Computed values

formula; symmetry; system; functional; remark; result; measured
Sn2ZrTiO6; R3m; -; MACE-MPA-0 (machine-learned potential); -; formation energy per atom -2.5 eV per atom; -
Sc4Ga3BN8; Pm; at a pressure of 3 GPa; DFT-PBE; -; volume per atom 12 Å³ per atom; -
ZrMoN2; P-6m2; +1.5% biaxial strain in the (0001) plane, other dimensions held; DFT-PBEsol; -; "mean density of states in a window of roughly ±0.2 eV centred on EF 0.278 states/eV per atom; E_strained − E_unstrained 9.363 meV atom⁻¹; mean in-plane stress σ∥ (positive = tensile) 9.662 GPa"; -
ordered Si0.5Ge0.5; Pmna; -; DFT-PBEsol; -; harmonic mean of the directional hole effective masses 0.147 mₑ; -
cubic perovskite RbFeF3; -; -; DFT-PBEsol; not the ground state; "mass density 4.663 g/cm^3; average nearest-neighbor distance 2.238 Å; length of lattice vector a 4.133 Å; average Fe-site bond length (6 nearest neighbors) 2.067 Å"; a = 4.174 Å
TaCrAlC; P6_3mc; -; MACE-MPA-0 (machine-learned potential); -; K0 194 GPa; -
wurtzite InN; P6_3mc; -; DFT-PBEsol; without LO-TO splitting; top zone-centre optical mode 566 cm^-1; InN (F-43m): highest zone-centre phonon = 457 cm⁻¹ (film, Raman scattering)
MnTe; P6_3/mmc; -; DFT-PBEsol; -; "length of lattice vector a 3.989 Å; c-axis length 6.239 Å; mass density 7.052 g/cm^3; average nearest-neighbor distance 2.781 Å; minimum first-shell distance around Mn 2.781 Å; distance from Mn to its farthest first-shell neighbor 3.119 Å"; a = 4.14, c = 6.7 Å (NiAs type), density = 6.062 g/cm³ (α, NiAs type, 298 K, X-ray unit cell volume)